Computed values

Measurements on unstrained LiFePO4 (Pnma) find a volume of 10.41 Å³/atom (diffraction). With GGA-PBE, we obtain for LiFePO4 [R-3] (+4.5% biaxial strain in the (0001) plane) (remark: not the ground state) a cell volume per atom of 12.5 Å³/atom.
Experiment gives Se (P3221) a volume of 26.10 Å³/atom (diffraction). With PBE+D3(BJ), we obtain for trigonal Se [P3221] a cell volume per atom of 24.4 Å³/atom.
Calculations on GeSi3O8 [Immm] (-1.5% biaxial strain in the (001) plane) with GGA-PBE yield a cell volume per atom of 8.3 Å³/atom.
In experiments on CaAl2 (Fd-3m), the volume is 21.49 Å³/atom (diffraction). With r²SCAN, we obtain for intermetallic CaAl2 [#191] (initial space group P6/mmm) a cell volume per atom of 22.9 Å³/atom.
Calculations on tungsten molybdenum rhenium sulfide (W2MoReS8) [#25] with rev-vdW-DF2 yield a cell volume per atom of 17.9 Å³/atom.
With PET-OMAD-S (machine-learned potential), we obtain for lithium tantalum niobium oxide (Li2TaNbO6) [#146] (uniaxial strain ∥ [1-100]: +0.8%) a cell volume per atom of 10.5 Å³/atom.
Calculations on iron cobalt nickel boride (Fe2CoNiB2) [#42] (under biaxial strain of +2.25% in the (001) plane) with LDA yield a cell volume per atom of 8.4 Å³/atom.
With PET-OMAD-S (machine-learned potential), we obtain for Pt2Ge [P63/mmc] (at 10 GPa) a cell volume per atom of 14.4 Å³/atom.
As measured, CdS (F-43m) has a volume of 24.81 Å³/atom (diffraction). With PBE+D3(BJ), we obtain for rock salt CdS [#225] a cell volume per atom of 20.0 Å³/atom.
With GGA-PBEsol, we obtain for ordered Hf0.5Zr0.5O2 [#65] a cell volume per atom of 12.6 Å³/atom.
Calculations on ordered Hf0.5Zr0.5N [#187] with GGA-PBE yield a cell volume per atom of 11.9 Å³/atom.
When Ge2In2O7 (C2/m) is measured, the volume is 12.54 Å³/atom (diffraction). Calculations on cubic Ge2In2O7 with PET-OMat-S (machine-learned potential) yield a cell volume per atom of 11.0 Å³/atom.
Calculations on scandium vanadium silicide (ScVSi2) [#31] with PET-OMat-S (machine-learned potential) yield a cell volume per atom of 15.5 Å³/atom.
Calculations on bismuth ruthenium vanadium oxide (Bi2RuVO6) [#123] with CHGNet 0.3.0 (machine-learned potential) yield a cell volume per atom of 12.4 Å³/atom.
Experiment gives SiSe2 (Ibam) a volume of 28.28 Å³/atom (diffraction). Calculations on SiSe2 [P42/mnm] with r²SCAN yield a cell volume per atom of 22.1 Å³/atom.
Calculations on C6Si5Zr [#157] with PET-OMAD-S+D3(BJ) (machine-learned potential) yield a cell volume per atom of 11.0 Å³/atom.
Calculations on Br2Ni2OS [#25] with rev-vdW-DF2 yield a cell volume per atom of 18.5 Å³/atom.
Experiment gives Ru (P63/mmc) at ambient pressure a volume of 13.55 Å³/atom (diffraction). With GGA-PBE, we obtain for Ru [Fm-3m] (at 4 GPa) a cell volume per atom of 13.6 Å³/atom.
With revPBE, we obtain for Na2MgGeO4 [Pmm2] a cell volume per atom of 11.1 Å³/atom.
With PET-OMat-S (machine-learned potential), we obtain for CuCdSe2 [R3m] a cell volume per atom of 24.9 Å³/atom.
Calculations on lithium niobium oxide (Li2Nb4O11) [#12] with r2SCAN+rVV10 yield a cell volume per atom of 13.1 Å³/atom.
Calculations on ordered Ga0.5Al0.5P [#156] (uniaxial strain ∥ [1-100]: +2%) with r²SCAN yield a cell volume per atom of 20.7 Å³/atom.
Calculations on LaMgMoO6Tl [#216] with PET-OMat-S+D3(BJ) (machine-learned potential) yield a cell volume per atom of 12.6 Å³/atom.
Calculations on copper scandium telluride (CuScTe2) [#166] with PET-MAD-S 1.6 (machine-learned potential) yield a cell volume per atom of 24.4 Å³/atom.